First-principles data

formula & space group & system & lab value & theory & remark & result \\
\hline
AgCuAl & #44 & at 1.5 GPa & - & MACE-MPA-0 (machine-learned potential) & doubtful & V/N 14.5 Å^3/atom \\
CoPt2Ni & #47 & +3% biaxial strain in the (100) plane & - & PET-OMat-S (machine-learned potential) & - & V/N 13.9 Å^3/atom \\
LiAgF2 & #31 & - & - & PET-MAD-S 1.6+D3(BJ) (machine-learned potential) & - & V/N 12.5 Å^3/atom \\
CuGaSSe & #9 & - & - & DFT (PBE) & - & a 7.807 angstrom; unit cell dimension b 7.809 angstrom; unit-cell edge length c 6.696 angstrom; ρ 4.869 g cm⁻³; mean nearest-neighbour distance 2.343 angstrom; angle between the a and c axes of the conventional cell 125.3 ° \\
Nb2SnMoS8 & - & sheet, +3.2% uniaxial strain along a shortest lattice vector, other dimensions held & - & DFT (PBEsol) & - & electronic DOS in a window of about ±0.2 eV centered on the Fermi energy 0.435 states/eV per atom; E_strain 8.160 meV per atom; uniaxial stress (tension positive) 2.373 N/m \\
fcc In & - & - & - & r2SCAN meta-GGA & - & electronic DOS in a window of about ±0.2 eV centered on the Fermi energy 0.444 states/eV per atom; average electron speed at the Fermi level 14.98 10⁵ m/s; elastic modulus C11 42.52 GPa; elastic modulus C12 42.76 GPa; elastic modulus C44 7.49 GPa \\
CuCo2Ni & P4/mmm & - & - & LAK & doubtful: it includes the strain energy of another functional's geometry & heat of formation 0.13 eV per atom \\
CdZn2SSe2 & #156 & at 1 GPa & - & SevenNet-0 (machine-learned potential) & - & V/N 24.0 Å^3/atom \\
Rb3TaNb2O9 & #8 & on the lattice of K3TaNb2O9 & - & DFT (PBEsol) & doubtful & directionally averaged hole effective mass (harmonic mean) 1.855 m_e \\
W2MoS4Se2 & - & sheet, -3% biaxial strain in its plane & - & GFN1-xTB (tight binding) & - & theoretical smallest direct gap 2.179 eV \\
AlRu & R-3m & - & - & DFT (PBE) & - & electronic DOS in a window of about ±0.2 eV centered on the Fermi energy 0.722 states/eV per atom; average electron speed at the Fermi level 4.326 10⁵ m/s \\
B1 InN & - & - & InN (P63mc): volume = 15.39 Å³/atom (diffraction) & DFT (PBE) & - & V/N 13.0 Å^3/atom \\